Computed values

CdHgS2 [R3m], (11-20) surface, 6.2 Å film
functional: HSE06@PBE
calculated electronic band gap: 2.16 eV

ferroelectric LiNbO3 [R3c], (11-20) surface, 7.6 Å film
functional: HSE06@PBE
calculated electronic band gap: 4.65 eV
observed: bulk LiNbO3 (R3c): band gap = 4.0 eV (approximate value)

InSbSeTe2, nanosheet
functional: HSE
remark: doubtful: the step to a band edge, which was taken from another method's bands, may not hold here
calculated electronic band gap: 0.22 eV

HfS2Se2Zr, nanosheet
functional: HSE
calculated electronic band gap: 1.42 eV

LaYO3 [P3m1], (11-20) surface, 3.8 Å film
functional: HSE06@PBE
calculated electronic band gap: 4.33 eV

Janus SnSSe [P3m1], sheet, 2 layers
functional: HSE06@PBE
calculated electronic band gap: 1.45 eV
observed: SnSSe (alloy, P-3m1): band gap = 1.59 eV (nanostructure, diffuse reflectance)

Nb2P3Ta [Cc], (010) facet, slab thickness = 14.1 Å
functional: WC
calculated electronic band gap: 0.00 eV

GaAl3PAs3 [Amm2]
functional: PW91
calculated electronic band gap: 1.21 eV